Crystal	Space group	System	lab value	Method	Volume [Å³/atom]
KLiS	P-6m2	-	-	SevenNet-0 (machine-learned potential)	24
L12 CrNi3	Pm-3m	-	-	MS-PBEl	11
Pb3CdSTe3	R3m	-	-	DFT (LDA)	29
BaRhAl2	R-3m	-	-	DFT (r2SCAN)	25
Ta2Ru3Al	Cmmm	-	-	optB88-vdW	15
CoRh4Ti5	P4/mmm	-	-	DFT (r2SCAN)	14
copper zinc silicon sulfide	Pc	biaxial ε∥ = +2.4%, (100) plane	unstrained Cu2ZnSiS4 (Pmn21): volume = 18.26 Å³/atom (296 K, diffraction)	SevenNet-l3i5 (machine-learned potential)	19
SrLaAu2P2	P-3m1	uniaxially strained by -1.2% along [11-20]	-	DFT (r2SCAN)	23
ordered GaSe0.5S0.5	R3m	-	-	DFT (LDA)	19
DyHBr2	P63/mmc	-	-	HSE06+D3(BJ)	21
tungsten diphosphide	Cmc21	biaxial ε∥ = +2%, (100) plane	unstrained WP2 (Cmc21): volume = 14.64 Å³/atom (diffraction)	MACE-MPA-0 (machine-learned potential)	15
Cd3In2GaP3Se3	Cm	at 2 GPa	-	DFT-PBEsol	25
Ba2ZrPbO6	Fm-3m	-0.5% uniaxial strain along [111]	-	DFT-PBEsol	15
TeS	P1	-	-	DFT-PBEsol	26
Pt8Sn	I4/mmm	-	-	DFT-PBEsol	15
Ba2SbCl	R-3m	-	-	DFT (LDA)	36
Li4Sr3Sn2N6	C2/m	-	-	hybrid DFT (HSE06)	14
ordered CaCuP0.5As0.5	P-6m2	-	-	DFT (r2SCAN)	19
MnGa	Cmcm	-	-	hybrid DFT (HSE06)	16
YBS3	C2/m	-	-	vdW-DF2	20
spinel ZnGa2O4	Fd-3m	-1.5% uniaxial strain along [111]	-	DFT (r2SCAN)	10
CuRh2	P-3m1	-	-	SCAN	13
AlNiCu4	P4/mmm	-	-	hybrid DFT (HSE06)	12
ordered WIn0.5Ga0.5O4	Imm2	at 6 gigapascals	-	hybrid DFT (HSE06)	11